TM run on Ga4BAs5 (I-4) finished: computed max. energy gap near EF = 1.244 eV, computed HOMO-LUMO gap = 1.244 eV
hybrid DFT (HSE06) run on hexagonal perovskite Ba5Ta4O15, Ru-on-Ta substitution (3-fold site), substituted fraction x = 1/4 finished: computed max. energy gap near EF = 2.769 eV, computed HOMO-LUMO gap = 2.769 eV, total magnetic moment per cell = 3 Bohr magnetons, maximum local spin moment = 1.577 Bohr magnetons; vs observed: undoped Ba5Ta4O15 (hexagonal layered perovskite, P-3m1): optical gap 3.97 eV (powder, 298 K, UV-vis diffuse reflectance)
BEEF-vdW run on SnGeSi6 (Pmm2), P substituting for Ge, 1 in 4 finished: computed max. energy gap near EF = 0.237 eV, computed HOMO-LUMO gap = 0.000 eV
hybrid DFT (HSE06) run on Mg2SiO4 (I-42d), neutral O vacancy, 56-site supercell finished: computed max. energy gap near EF = 4.322 eV, computed HOMO-LUMO gap = 4.322 eV; vs observed: undoped Mg2SiO4 (forsterite, Pnma): optical gap 7.5 eV (single crystal, onset of absorption, possibly excitonic, band gap may be higher, optical transmission)
hybrid DFT (HSE06) run on In5AlSb6 (P-4m2), neutral Sb vacancy (site 3 of 3), 24-atom cell finished: computed max. energy gap near EF = 0.343 eV, computed HOMO-LUMO gap = 0.000 eV
hybrid DFT (HSE06) run on InSb2O4Br (P4/mmm), neutral Br vacancy, 32-site supercell finished: computed max. energy gap near EF = 1.466 eV, computed HOMO-LUMO gap = 0.000 eV
PBE0 run on Y15AuO24 (R-3) finished: computed max. energy gap near EF = 3.027 eV, computed HOMO-LUMO gap = 3.027 eV, maximum local spin moment = 0.926 Bohr magnetons
hybrid DFT (HSE06) run on AcScTeO6 (P312), neutral Sc self-interstitial, 27-site supercell finished: computed max. energy gap near EF = 1.598 eV, computed HOMO-LUMO gap = 1.263 eV, total magnetic moment per cell = 0.995 Bohr magnetons, maximum local spin moment = 0.236 Bohr magnetons
DFT (PBEsol) run on ZrO2 (P42/nmc), Rh substituting for Zr, 1 in 16 (remark: doubtful) finished: computed max. energy gap near EF = 1.417 eV; vs observed: undoped ZrO2 (tetragonal, P42/nmc): band gap 5.8 eV
HSE06+D3(BJ) run on β-InSe finished: computed max. energy gap near EF = 1.238 eV, computed HOMO-LUMO gap = 1.238 eV; vs observed: band gap 1.34 eV (single crystal, 17 K, optical absorption edge)
DFT (LDA) run on Sr4AuN2I (R-3m), neutral Au on the I site, 32-site supercell finished: computed max. energy gap near EF = 0.779 eV, computed HOMO-LUMO gap = 0.779 eV
TASK run on delafossite CuGaO2, S-on-O substitution, S doping level: 3.12% finished: computed max. energy gap near EF = 1.817 eV, computed HOMO-LUMO gap = 1.817 eV; vs observed: undoped CuGaO2 (R-3m): band gap 2.55 eV (powder, optical absorption)
DSH run on ScAlO3 perovskite finished: computed max. energy gap near EF = 8.325 eV, computed HOMO-LUMO gap = 8.325 eV
DD-r2SCANH run on NiBiF5 (C2/c), S-on-F substitution (site 1 of 3), substituted fraction x = 1/20 (remark: not the ground state; doubtful) finished: computed max. energy gap near EF = 3.697 eV
hybrid DFT (HSE06) run on Ag2AlAsS4 (P1), Pb-on-As substitution, substituted fraction x = 1/4 finished: computed max. energy gap near EF = 1.881 eV, computed HOMO-LUMO gap = 0.000 eV
BLYP run on Ba2ScSbO6 (Fm-3m) finished: computed max. energy gap near EF = 3.339 eV, computed HOMO-LUMO gap = 3.339 eV; vs observed: band gap 4.2 eV (powder, diffuse reflectance)
rev-vdW-DF2 run on BiSbSeTe2 (Cm), Cd-on-Bi substitution (next to 3 Se and 3 Te), substituted fraction x = 1/6 finished: computed max. energy gap near EF = 0.472 eV, computed HOMO-LUMO gap = 0.000 eV
hybrid DFT (HSE06) run on ZrS3 (P2_1/m), Fe-on-S substitution (site 1 of 3), Fe doping level: 2.78% finished: computed max. energy gap near EF = 1.145 eV, computed HOMO-LUMO gap = 1.145 eV, total magnetic moment per cell = 2 Bohr magnetons, maximum local spin moment = 2.865 Bohr magnetons; vs observed: undoped ZrS3 (P21/m): band gap 2.0 eV (roughly, at an unstated temperature)
PBEsol0 run on InAlPAs (R3m), neutral Al on the P site (next to 1 Al and 3 In), 32-site supercell (remark: doubtful) finished: computed max. energy gap near EF = 0.248 eV, total magnetic moment per cell = 0.500 Bohr magnetons, maximum local spin moment = 0.048 Bohr magnetons
hybrid DFT (HSE06) run on Cs2CaMnF6 (Fm-3m), Cl substituting for F, 1 in 18 finished: computed max. energy gap near EF = 5.803 eV, computed HOMO-LUMO gap = 5.803 eV, total magnetic moment per cell = 15 Bohr magnetons, maximum local spin moment = 4.510 Bohr magnetons
DD-RSH-CAM run on Y2CI2 (R-3m), Si-on-C substitution, substituted fraction x = 1/7 finished: computed max. energy gap near EF = 1.207 eV, computed HOMO-LUMO gap = 1.207 eV
r2SCAN+D3(BJ) run on Y2Sc3AlN6 (Pm), neutral Y vacancy (site 1 of 2), 24-site supercell finished: computed max. energy gap near EF = 1.207 eV, computed HOMO-LUMO gap = 0.000 eV
hybrid DFT (HSE06) run on K2LiGaAs2 (Cmce), Pb-on-Ga substitution, substituted fraction x = 1/4 finished: computed max. energy gap near EF = 0.337 eV, computed HOMO-LUMO gap = 0.210 eV, total magnetic moment per cell = 0.998 Bohr magnetons, maximum local spin moment = 0.093 Bohr magnetons
DD-RSH-CAM run on CaMnF6 (R-3) finished: computed max. energy gap near EF = 9.750 eV, computed HOMO-LUMO gap = 9.750 eV, maximum local spin moment = 2.833 Bohr magnetons